Formula  Symmetry  System  experiment  Functional  Remark  Result
magnesium mercury zinc oxide MgHg2ZnO4  #47  at 8 gigapascals  -  DFT-r2SCAN  -  cell parameter a 3.246 Å; b 4.548 Å; c-axis length 6.475 Å; theoretical density 9.638 g/cm³; avg. NN distance rNN 2.274 Å; shortest center-to-vertex distance in the Mg coordination polyhedron 2.273 Å
Zn3STe2  #164  -  -  DFT-PBE  -  density of states within about 0.2 eV of the Fermi energy 0.348 states/eV per atom
intermetallic Fe2Co3Pt3  #115  -2.4% uniaxial strain parallel to [001]  -  EAM (force field)  -  volume 12.3 Å³/atom
rock-salt GeS  #225  -  -  DFT-PBEsol  -  polycrystalline longitudinal sound velocity 5.635 km/s; transverse sound velocity vt of the polycrystalline aggregate 3.438 km/s; Debye temperature ΘD from the average sound velocity 424.1 K
magnesium lead aluminum oxide MgPbAl4O8  #216  -  -  DFT (LDA)  -  calculated direct band gap 2.854 eV
hafnium titanium oxide HfTi3O8  #71  +3.6% (001) biaxial strain  -  PET-MAD-S 1.6 (machine-learned potential)  -  volume 11.6 Å³/atom
titanium tungsten niobium silicide TiW2NbSi4  #25  -  -  PW91  -  density of states within about 0.2 eV of the Fermi energy 0.463 states/eV per atom
19H-SiC  -  -  SiC (cubic, F-43m): smallest direct gap 6.0 eV (300 K)  HSE06@PBE  -  calculated direct band gap 4.162 eV
SiSe2  Ibam  -  SiSe2 (phase not stated): band gap 2.4 eV  PBE+D3(BJ)  -  calculated Eg 1.47 eV
Fe  #225  -  -  DFT-r2SCAN  -  density of states within about 0.2 eV of the Fermi energy 1.490 states/eV per atom; average Fermi velocity 4.009 10⁵ m/s
BN  #42  at 4 gigapascals  BN (hexagonal (layered), P63/mmc): smallest direct gap 6.42 eV (film, 300 K, photocurrent excitation spectroscopy)  DFT (LDA)  -  calculated direct band gap 4.461 eV
manganese sulfide MnS  #166  (0001)-plane biaxial strain: +3.6%, cell clamped out of plane  -  DFT-PBEsol  -  avg. NN distance rNN 2.581 Å; shortest center-to-vertex distance in the S coordination polyhedron 2.581 Å; distance from S to its farthest first-shell neighbor 2.581 Å
ScPb2TaO6  Amm2  +1.5% biaxial strain in the (100) plane  -  DFT-PBE  doubtful  electron band mass 0.38 m₀
calcium samarium nickel silicide Ca2Sm2Ni4Si3  #63  -  -  DFT-PBE  -  cell parameter a 4.092 Å; b 10.27 Å; c-axis length 19.65 Å
hafnium carbide Hf2C  #166  -  -  DFT-PBEsol  -  volume 15.9 Å³/atom
platinum molybdenum telluride PtMoTe4  -  2D sheet  -  DFT-PBEsol  -  net magnetization 0.00 μ_B/atom